Computed values

Task: estimate the PET-OMAD-S (machine-learned potential) result for PbAgBi (space group P63mc).
Answer: bulk modulus 47 GPa

Task: estimate the GGA-PBEsol result for Zr6AuGa (space group Pm-3).
Answer: bulk modulus 120 GPa

Q: What does HSE06 hybrid DFT give for Cr2Rh (space group Fd-3m)?
A: The bulk modulus is 286 GPa.

Q: What does r2SCAN meta-GGA give for Ag2GaBTeSe3 (space group P1)?
A: The bulk modulus is 51 GPa.

Task: estimate the MACE-MPA-0 (machine-learned potential) result for Cd4SnGeO8 (space group C2/m).
Answer: bulk modulus 121 GPa

Q: What does SevenNet-l3i5 (machine-learned potential) give for Al2Si2O7 (space group C2/m)?
A: The bulk modulus is 186 GPa.

Q: What does GGA-PBEsol give for MoCoRh5In (space group Pmmm)?
A: The bulk modulus is 247 GPa.

Task: estimate the MACE-MPA-0 (machine-learned potential) result for CdLa2PbO6 (space group R3).
Answer: bulk modulus 92 GPa

Task: estimate the GGA-PBEsol result for trigonal BaSi2 (space group P-3m1).
Answer: bulk modulus 58 GPa
As measured, BaSi2 (Pnma) has a bulk modulus of 27.94 GPa (powder, high-pressure X-ray diffraction).

Q: What does PET-OMat-S (machine-learned potential) give for Mg2Zn5S7 (space group R3m)?
A: The bulk modulus is 65 GPa.

Q: What does GGA-PBEsol give for TiAgZn (space group P-6m2)?
A: The bulk modulus is 123 GPa.

Q: What does SevenNet-l3i5+D3(BJ) (machine-learned potential) give for RbKNaTiOF5 (space group Imm2)?
A: The bulk modulus is 45 GPa.